compound  space group  measured  method  formation energy [eV per atom]
CHfNTi  P4/mmm, no. 123  -  SevenNet-0 (machine-learned potential)  -1.43
LaZn₅  P6/mmm, no. 191  formation enthalpy -188 kJ/mol (give or take 0.039, at 298 K, by solution calorimetry in tin)  DFT (LDA)  -0.31
C₂GeSi  P-4m2, no. 115  -  DFT (LDA)  0.07
N₄NbTi₂Zr  P4/mmm, no. 123  -  DFT (PBEsol)  -1.69